When TiMoS3Te [P3m1] (at 4 GPa) is calculated with r2SCAN+D3(BJ), the volume is 18.6 Å³/atom.
We ran r2SCAN+rVV10 on hexagonal Mn3Ge [P63/mmc] (+2.4% biaxial strain in the (11-20) plane, other dimensions held) and found that its net moment is 2.73 μB/atom. When unstrained Mn3Ge (D0_22, I4/mmm) is measured, the saturation moment per atom is 0.23 μB (298 K, composition Mn3.4Ge).
When CaInGa2 [Cmcm] is calculated with r2SCAN, the energy of formation is -0.40 eV/atom.
When Zn2KBSe3Cl2 [R32] is calculated with PBEsol, the mean electron mass is 1.49 m_e.
When L12 Pt3Zr [Pm-3m] is calculated with PBEsol, the density of states within about 0.2 eV of the Fermi level is 0.162 states/eV per atom and the mean Fermi velocity is 3.804 10⁵ m/s.
When Sn2Ti2TeS3Se4 [P1] is calculated with r2SCAN, the highest zone-centre vibration of the computed cell is 432.3 cm⁻¹ and the energy of mixing from TiSnS2Se2 and TiSnTe2Se2 in the C2 structure is 4.065 meV/atom.
We ran r2SCAN on CdAs2PbO6 [R3] (remark: doubtful) and found that its hole mass (harmonic mean over directions) is 5.154 m_e.
We ran HSE06+D3 on TiSb2O6F2 [P-3] and found that its lowest optical phonon at the zone centre (negative if imaginary) is 76.11 cm⁻¹.
We ran HSE06 on ZnGa2SnN4 [I-4] and found that its calculated smallest direct gap is 1.982 eV and its hole mass (harmonic mean over directions) is 0.354 m_e.
When Pb3Ge3Si2 [Pmm2] is calculated with PBEsol (remark: without LO-TO splitting), the top optical phonon is 336 cm-1.
When SnPdZr [F-43m] (+2% biaxial strain in the (111) plane) is calculated with HSE06, the volume is 21.8 Å³/atom. Experimentally, unstrained SnPdZr (F-43m) has a volume of 21.05 Å³/atom (diffraction).
When MgAg2SiO4 [C2/m] is calculated with r2SCAN, the calculated smallest direct gap is 1.894 eV.
We ran r2SCAN on GaNiLu [P-6m2] and found that its density of states within about 0.2 eV of the Fermi level is 0.661 states/eV per atom and its mean Fermi velocity is 4.845 10⁵ m/s.
We ran PBEsol+U+D3(BJ)-ATM on VNO5 [P4/nmm] and found that its hole mass (harmonic mean over directions) is 2.009 m_e, its shear modulus (Hill average) is 45.17 GPa, its Young's modulus (Hill average) is 114.8 GPa, its elastic constant C11 is 308.4 GPa and its elastic constant C12 is 141.3 GPa.
We ran PBEsol on Ga2Cu2Se3Te [C2] (+1.2% shear strain between [100] and [010]) (remark: without LO-TO splitting) and found that its top optical phonon is 238 cm-1.
When B19 IrMo [Pmma] (-1% biaxial strain in the (001) plane) is calculated with HSE06, the calculated band gap is 0.00 eV. Experimentally, unstrained IrMo (Pmma) has a band gap of 0 eV (a metal, no gap).
We ran PBEsol on InScN2 [Pmm2] (remark: doubtful) and found that its hole mass (harmonic mean over directions) is 0.776 m_e.
We ran WC on CdZnGeSe4 [I-4] and found that its calculated smallest direct gap is 1.457 eV.
We ran r2SCAN on ReRbCl6 [R-3] (+1% biaxial strain in the (10-10) plane, other dimensions held) and found that its lowest optical phonon at the zone centre (negative if imaginary) is 40.65 cm⁻¹.
We ran HSE06 on Cd3Be2Te5 [I-4m2] and found that its calculated band gap is 2.19 eV.
When Al4InSbAs4 [Imm2] (+1.5% biaxial strain in the (001) plane) is calculated with PBEsol (remark: without LO-TO splitting), the top optical phonon is 354 cm-1.
We ran r2SCAN on SnCdSe2 [P4/mmm] and found that its density of states within about 0.2 eV of the Fermi level is 0.170 states/eV per atom.
When titanium diselenide (TiSe2) [Pbcn] (-2.4% biaxial strain in the (001) plane) is calculated with GFN1-xTB (tight binding) (remark: doubtful: it relaxed to a cell whose proportions differ from the given one's by over 8%), the density of states within about 0.4 eV of the Fermi level is 1.728 states/eV per atom, the energy relative to the unstrained cell is 11.11 meV/atom and the mean in-plane stress, positive in tension is -3.311 GPa.
When SrCa2NSb [P4/mmm] is calculated with r2SCAN (remark: without LO-TO splitting), the top optical phonon is 324 cm-1.
We ran PET-OMat-S (machine-learned potential) on InRb2CsBrCl3 [Pm] and found that its energy of formation is -1.75 eV/atom.
We ran PET-OMAD-S (machine-learned potential) on tellurium (Te) [P3121] and found that its elastic constant C44 is 45.63 GPa, its Poisson's ratio (Hill average) is 0.187, its longitudinal speed of sound in a polycrystal is 3.207 km/s, its transverse speed of sound in a polycrystal is 1.990 km/s and its elastic Debye temperature is 206.1 K. As measured, Te (P3121) has a C44 of 31.2 GPa (trigonal, single crystal, constant electric field), a Poisson's ratio of 0.33 (hexagonal), a longitudinal speed of sound of 2610 m/s (hexagonal, 293 K), a transverse speed of sound of 1.41 km/s (polycrystal, 98% dense, ultrasonic pulse-echo) and a Debye temperature of 153 K (trigonal).
We ran EAM (force field) on AlAgZr2 [P4/mmm] (+1% uniaxial strain along [110]) and found that its lowest optical phonon at the zone centre (negative if imaginary) is 78.56 cm⁻¹.
When SnGeSTe [R3m] (+0.8% biaxial strain in the (0001) plane) is calculated with r2SCAN, the volume is 27.0 Å³/atom.
When CdTlFBr2 [P21/m] is calculated with LDA, the calculated smallest direct gap is 2.786 eV.
When Pb2BeMgAs4 [I-4] is calculated with r2SCAN, the volume is 26.1 Å³/atom.
We ran PBEsol on CdAuNi2 [P4/mmm] and found that its lowest optical phonon at the zone centre (negative if imaginary) is 83.68 cm⁻¹.
We ran HSE06 on Cs3PS3 [R3m] and found that its calculated smallest direct gap is 3.475 eV and its hole mass (harmonic mean over directions) is 2.343 m_e.